Computed values

| Formula | Space group | Case | experiment | Theory | Remark | Cell volume per atom [Å3/atom] |
|---|---|---|---|---|---|---|
| ZrMnZn4 | F-43m | - | - | r²SCAN+rVV10 | - | 14.9 |
| BaTe | R3m | - | BaTe (Fm-3m): volume 42.62 Å³/atom (diffraction) | GGA-PBEsol | - | 42.2 |
| rhombohedral ZrNb3C3 | R3m, no. 160 | external pressure of 3 GPa | - | PET-OMat-S (machine-learned potential) | - | 13.0 |
| trigonal Sn3Ge4C | P3m1, no. 156 | ε_[0001] = +2%, uniaxial | - | HSE03 | - | 24.4 |
| monoclinic AlGaV2O8 | Cm, no. 8 | - | - | r²SCAN | - | 11.0 |
| orthorhombic NiSn | Pmmn, no. 59 | - | NiSn (P63/mmc): volume 18.18 Å³/atom (diffraction) | PET-MAD-S 1.6 (machine-learned potential) | - | 16.5 |
| GeSiC2 | R3m | at 15 GPa | - | r²SCAN | - | 10.8 |
| wurtzite indium monophosphide | P63mc, no. 186 | - | InP (F-43m): volume 25.27 Å³/atom (diffraction) | AM05 | - | 25.5 |
| NiPt | Pm-3m | - | - | DFT-LDA | - | 12.4 |
| trigonal Ta3ZrW2C3 | P3m1, no. 156 | - | - | GGA-PBEsol | - | 13.6 |
| cubic PtCuAgSb | F-43m, no. 216 | - | - | GGA-PBEsol | - | 16.6 |
| 3C-carborundum | - | - | volume 10.35 Å³/atom (diffraction) | rev-vdW-DF2 | - | 10.5 |
| Ir7In | Fm-3m | - | - | DFT-LDA | - | 14.4 |
| tetragonal ordered In0.5Al0.5S | I4/mcm, no. 140 | - | - | HSE | - | 22.9 |
| hexagonal Ti2Si | P63/mmc, no. 194 | - | - | HSE | - | 14.8 |
| tetragonal TaO (tantalum(II) oxide) | P4/nmm, no. 129 | - | TaO (Fm-3m): volume 10.81 Å³/atom (diffraction) | r²SCAN | - | 11.5 |
| Co2NiCu3Sn6 | R-3 | at 12 GPa | - | PET-OMAD-S (machine-learned potential) | - | 15.8 |
| cubic HfRh2Cu | Fm-3m, no. 225 | - | - | r²SCAN-L | - | 15.0 |
| tetragonal Ba3In2O6 | I4/mmm, no. 139 | ε_[110] = -1%, uniaxial | unstrained Ba3In2O6 (I4/mmm): volume 17.33 Å³/atom (diffraction) | r²SCAN | - | 17.3 |
| orthorhombic iron disulphide | - | -0.75% isotropic strain within the (001) plane | unstrained FeS2 (Pnnm): volume 13.61 Å³/atom (diffraction) | GGA-PBEsol | - | 12.9 |
| tetragonal Al2BSb3 | I-4m2, no. 119 | - | - | DFT-LDA | - | 24.4 |
| cubic TiFeCuIn | F-43m, no. 216 | - | - | LAK | not the ground state; doubtful | 16.1 |
| cubic LiNbOsSn | F-43m, no. 216 | - | - | r²SCAN | - | 15.9 |
| orthorhombic AgAuSn8 | C222, no. 21 | -1% isotropic strain within the (100) plane | - | PET-OMat-S (machine-learned potential) | - | 26.3 |
| monoclinic PtSnS2Se2 | Pm, no. 6 | external pressure of 6 GPa | - | DFT-LDA | - | 18.6 |
| orthorhombic Bi2TeO6 | Ccce, no. 68 | - | - | r²SCAN+D3(BJ)-ATM | - | 14.3 |
| CaNiN | P42/mmc | - | volume 14.98 Å³/atom (diffraction) | SOGGA | - | 14.2 |
| trigonal Cd3HgS2Te2 | P3m1, no. 156 | ε_[0001] = +1%, uniaxial | - | MACE-MPA-0 (machine-learned potential) | - | 31.7 |
| monoclinic ordered Mg0.5Cd0.5Cl | C2/m, no. 12 | - | - | r²SCAN | doubtful: it relaxed to a cell whose proportions differ from the given one's by over 8% | 27.2 |
| orthorhombic V2MoO8 | Cmm2, no. 35 | +2% isotropic strain within the (001) plane | unstrained V2MoO8 (Cmm2): volume 13.18 Å³/atom (diffraction) | DFT-LDA | - | 12.6 |
| HfS2 | C2/m | - | - | SCAN+rVV10 | - | 21.8 |
| rhombohedral KB2BiO6 | R-3, no. 148 | - | - | GGA-PBEsol | - | 13.5 |